Calculations on MoO$_{3}$-II (-1.5% strain applied along the [001] axis) with r²SCAN+rVV10 yield an average volume per atom of 12.2 Å^3/atom. Measurements on unstrained MoO3 (Pnma) find a volume of 12.68 Å³/atom (diffraction).
Calculations on Hg4ZnS5 in I-4m2 (+1% uniaxial strain along [100]) with r2SCAN meta-GGA yield an average volume per atom of 24.7 Å^3/atom.
With SevenNet-l3i5 (machine-learned potential), we obtain for Y$_{2}$Se$_{2}$Te in Immm an average volume per atom of 32.6 Å^3/atom.
Calculations on Hg$_{3}$SnSeTe$_{3}$ in P4/mmm with r2SCAN meta-GGA yield an average volume per atom of 28.1 Å^3/atom.
With HSE06 hybrid DFT, we obtain for intermetallic MgLaY in I4mm an average volume per atom of 32.0 Å^3/atom.
With r2SCAN meta-GGA, we obtain for Ga2Al2PN3 in R3m an average volume per atom of 12.8 Å^3/atom.
With HISS+SOC, we obtain for HfAuPtZn in F-43m an average volume per atom of 16.8 Å^3/atom.
With DFT (PBEsol), we obtain for cesium gallium selenide (CsGaSe$_{2}$) in C2/c (under an applied pressure of 2 GPa) an average volume per atom of 29.6 Å^3/atom.
Calculations on ZnIn$_{4}$P$_{4}$S in R3m with HSE06 hybrid DFT yield an average volume per atom of 24.7 Å^3/atom.
Calculations on InGa3AlAs2Sb3 in Cm (at 4.5 GPa) with DFT (PBEsol) yield an average volume per atom of 25.3 Å^3/atom.
With r2SCAN meta-GGA, we obtain for zinc oxide (ZnO) in I4cm ((110) plane strained biaxially by -3%) an average volume per atom of 12.9 Å^3/atom. Measurements on unstrained ZnO (P63mc) find a volume of 11.90 Å³/atom (293 K, diffraction).
With rVV10, we obtain for NbWTe4 in P2/m an average volume per atom of 27.4 Å^3/atom.
Calculations on titanium ruthenium silicide (Ti$_{2}$RuSi$_{2}$) in C2/m with r2SCAN meta-GGA yield an average volume per atom of 14.7 Å^3/atom.
With r2SCAN meta-GGA, we obtain for intermetallic Zr$_{3}$IrAu$_{2}$Zn$_{3}$ in P$\bar{6}$2m an average volume per atom of 17.5 Å^3/atom.
Calculations on Ga$_{3}$AlN$_{3}$Sb in P3m1 with optB86b-vdW yield an average volume per atom of 15.2 Å^3/atom.
With rigid-ion Morse (force field), we obtain for magnesium nickel oxide (Mg$_{3}$NiO$_{4}$) in Pm$\bar{3}$m (+3% strain applied along the [110] axis) an average volume per atom of 9.6 Å^3/atom.
With DFT (PBEsol), we obtain for stannite Cu$_{2}$HgSiTe$_{4}$ in I$\bar{4}$2m an average volume per atom of 27.3 Å^3/atom.
With WC, we obtain for RuGa2 in Fddd (+2.25% biaxial strain in the (001) plane) an average volume per atom of 14.5 Å^3/atom.
Calculations on beta-Ga2O3 in C2/m (at 10 GPa) with PET-OMat-S (machine-learned potential) yield an average volume per atom of 10.4 Å^3/atom. In experiments on Ga2O3 (C2/m) at ambient pressure, the volume is 10.44 Å³/atom (273 K, diffraction).
Calculations on Ba2Zn3S5 in Cmmm with MACE-MPA-0 (machine-learned potential) yield an average volume per atom of 25.9 Å^3/atom.
With r²SCAN+D3(BJ), we obtain for lead chloride (PbCl$_{4}$) in C2/c (under an applied pressure of 3 GPa) an average volume per atom of 25.3 Å^3/atom.
Calculations on silver aluminum sulfide (AgAlS$_{2}$) in P3m1 ((10$\bar{1}$0) plane strained biaxially by -1%) with PET-OMAD-S (machine-learned potential) yield an average volume per atom of 17.7 Å^3/atom. When unstrained AgAlS2 (P3m1) is measured, the volume is 18.14 Å³/atom (diffraction).
Calculations on InSiS$_{3}$ in P$\bar{3}$1m ((0001) plane strained biaxially by -0.5%) with r²SCAN+D4 yield an average volume per atom of 21.8 Å^3/atom.
Calculations on ScGaAl2N4 in R3m (+2.25% biaxial strain in the (0001) plane) with PET-OMAD-S+D3(BJ) (machine-learned potential) yield an average volume per atom of 11.8 Å^3/atom.